[DFT (PBE)] Mn₃Sn (0001) surface in P6₃/mmc, #194, 8.6-Å-thick slab: magnetic moment = 1.71 μB per atom
[DFT-LDA] SZn, (101̄0) slab, around 10 angstroms thick, outermost sulfur swapped out for tellurium: E_vac − E_CBM = 3.99 eV
[DFT (PBEsol)] C40 Si₂Ta, Ga_Si defect, with 16.7% gallium: D(E) averaged from about 0.4 eV below to about 0.4 eV above EF = 0.250 states/eV per atom
[DFT (PBEsol)] ordered Ba₀.₅Sr₀.₅Hf₀.₅Zr₀.₅O₃ in P4/nmm, #129: formation energy = -3.42 eV per atom
[DFT (PBEsol)] RhSi₃Th in I4mm, #107, Si_Rh⁰ defect, 25-atom simulation cell, with respect to the elemental phases: E_f = 3.75 eV
[DFT (PBEsol)] Ni2AuAlSb2 in R3m, (11-20) surface, 4.2 Å film: E_surf = 1.04 J m-2
[PBE+D3(BJ)] 1T-Se₂Ti in P3̄m1, #164: volume = 20.5 A^3/atom; vs expt.: volume 21.60 Å³/atom (diffraction)
[DFT (PBEsol)] CoNiSi₄ in P4/mmm, #123, V_Ni⁰ defect, biaxially strained by -2% in the (001) plane, supercell of 24 atoms, pure-element chemical potentials: E_f = 2.74 eV
[DFT (PBEsol)] AgIO₄ (110) surface in I4̄2m, #121, 11.1-Å-thick slab: calculated smallest direct gap = 0.813 eV
[SevenNet-0 (machine-learned potential)] Al₃Zn₂ (001) surface in C2/m, #12, 17.9-Å-thick slab: E_surf = 0.51 J m-2
[DFT-LDA] Al₃Co₆Ni₂Ta in Pmm2, #25 (remark: doubtful: it includes the strain energy of another functional's geometry): formation energy = -0.31 eV per atom
[DFT (PBEsol)] Ge₂N₄Si in P2₁/m, #11: mh* (harmonic average over directions) = 1.341 m₀, maximum phonon frequency at Γ (simulation cell) = 967.5 cm⁻¹